First-principles data

compound  symmetry  system  functional  remark  result  experiment
SmPdAu2  Pmn21  -  r²SCAN  -  V/N 19.5 A^3/atom  -
Cl₅KSn₂  I4/mcm, #140  -  r²SCAN+rVV10  -  net magnetization 0.00 μB per atom  -
AlGaPSe  P3̄m1, #164  -  HSE  -  calculated band gap 1.71 eV  -
magnesium-doped GaN containing 20 mol% AlN, with a dopant concentration of 10^15.8 cm⁻³, grown at 1250 °C and anion share 0.9  -  -  HSE (33% exact exchange)  -  acceptor ionization energy 0.551 eV  -
AgCdSb2O7  R3m  -  r²SCAN  -  ρ 7.03 g/cc; energy above the lowest-energy combination of other phases 8 meV per atom; E_coh 3.92 eV/atom  -
IrMoPd  P2/m, #10  -  r²SCAN  -  E_form -0.22 eV/atom  -
Sm3Y2Pd2Sb  I-42m  interstitial H  r²SCAN  4f moments left out  E_bind (single H interstitial) 1.09 eV; relaxation volume Ω_rel of an interstitial hydrogen atom 0.8 Å³; total magnetic moment of the cell with one extra H atom relative to the pristine cell 0.00 μB  -
AtCuKr  P4/nmm, #129  (001) facet  r²SCAN+D4  -  surface formation energy 0.06 J/m²  -
Cl₈N₃Na₉  C2/m, #12  -  r²SCAN  -  calculated Eg (direct) 5.21 eV  -
BrF₃Pb₂  P3̄m1, #164  -  HSE  -  calculated Eg (direct) 5.03 eV  -
CuNb2PS2  P63mc  element: Cu, temperature: 600, vacancies: 0  PET-MAD corrected by r²SCAN, by classical dynamics  an upper limit  log₁₀ D*_Cu (600 K, perfect crystal, value or upper limit) -6.27 log₁₀ of cm²/s  -
ThCr2Si2-type Co₂P₂Sm  -  -  r²SCAN  4f moments left out; the magnetic order is undecided  maximum on-site magnetic moment 0.88 μB; net magnetization 0.27 T; abs((N_↑ − N_↓)/(N_↑ + N_↓)) at EF 1 %; energy by which FM order is favored over the best competing order 0.0 meV per magnetic atom  -
CH3|Ge1Si3|CH3 at −2.6% strain with 5×10¹² electrons per cm²  -  -  VASP (PBE, rigid bands)  -  electric-field-induced change in Eg 119 meV  -
LaPtH  Cmcm  -  r²SCAN+rVV10  -  V/N 17.4 A^3/atom  -
HfO₃Zr₂  P6̄2m, #189  -  r²SCAN  -  calculated band gap 0.00 eV  -
AlCuS₂  P4̄m2, #115  -  r²SCAN  -  V/N 18.3 A^3/atom  AlCuS2 (I-42d): volume 18.38 Å³/atom (diffraction)
Br₂F₆Na₃Ta  P1̄, #2  (001) facet  r²SCAN+rVV10  -  surface formation energy 0.18 J/m²  -
TbNi2B2C  I4/mmm  -  r²SCAN  -  E_form -0.57 eV/atom  -
ThO2  Fm-3m  -  r²SCAN  -  ρ 9.98 g/cc; energy above the lowest-energy combination of other phases -367 meV per atom; E_coh 8.07 eV/atom  density 10 g/cm³ (fluorite, theoretical density), cohesive energy 8.022 eV per atom (heats of formation)
Ac₂Ge₂PtRu  Imm2, #44  (011) facet  r²SCAN  -  surface formation energy 1.17 J/m²  -
AuN₄Zr₆  I4/mmm, #139  (001) facet  r²SCAN  -  WF 1.91 eV  -
D1a MoNi₄  -  (121) facet, NM calculation  r²SCAN  -  WF 5.04 eV  -
Hg2GeO4  C2/c  -  r²SCAN  -  V/N 15.3 A^3/atom  Hg2GeO4 (Fddd): volume 14.35 Å³/atom (diffraction)
Al₂Ba₂Be₄O₉  P6̄2c, #190  -  GW (G₀W₀@r²SCAN)  -  calculated band gap 6.62 eV  -
In₃KS₄  I422, #97  -  r²SCAN+rVV10  -  calculated band gap 1.95 eV  -
NaSe₂Y  R3̄m, #166  -  r²SCAN+rVV10  -  ρ 4.45 g/cc; E_coh 4.71 eV/atom  -
IrPaZn  Pnma, #62  -  GGA-PBEsol  -  net magnetization 0.00 μB per atom  -
CaGe₂La₂Pt  P2₁/m, #11  (101) facet  r²SCAN  -  surface formation energy 0.63 J/m²  -
rock-salt SbSc  Fm3̄m, #225  -  r²SCAN+rVV10  -  net magnetization 0.00 μB per atom  -
F₁₀S₉Sm₈Sr₂  I4̄m2, #119  -  r²SCAN  -  area-averaged γ of the equilibrium crystal shape (ECS) 0.49 J/m²; fractional area of the dominant set of symmetry-equivalent faces on the Wulff polyhedron 57 %; equilibrium crystal shape (ECS) flatness 2.8; particle elongation (Gibbs–Wulff construction) 1; sphericity of the Wulff shape 0.76; formation energy of a 5 nm nanoparticle -3.257 eV/atom  -
Cl₆NaTl₂Y  I4/m, #87  -  r²SCAN+rVV10  -  net magnetization 0.00 μB per atom  -
Al₃Cu₅In₂O₁₀  P1̄, #2  gap: HSE06, wavelength: 589, thickness: 500  r²SCAN with independent particles and HSE06's gap  -  difference in optical absorption threshold between polarizations 0.16 eV; abs. coeff. (589 nm) 0.00 per μm; theoretical maximum solar cell efficiency for a film 500 nm thick 0.3 %; ion-clamped dielectric constant within the independent-particle approximation (IPA) 4.51; Abbe no. 16.5  -